DFT results

formula, symmetry, measured, functional, mean atomic volume [Å3/atom]
Hf2VSe6, C2/m, -, PBE+D3(BJ), 22.4
zincblende Sn0.5Ge0.5, -, -, PET-OMAD-S (machine-learned potential), 28.5
AlIn2GaO6, R3, -, MACE-MPA-0 (machine-learned potential), 11.2
Cd3Se2S, Imm2, -, Stillinger-Weber (force field), 26.7
CoNiTi2O6, R3, -, GGA-PBEsol, 9.9
Nb3Zr2N5, C2/m, -, GGA-PBE, 11.3
LaS, I4/mmm, LaS (Fm-3m): volume 24.24 Å³/atom (diffraction), WC, 24.6
CsLiAu2S2, C2/m, -, GGA-PBE, 32.9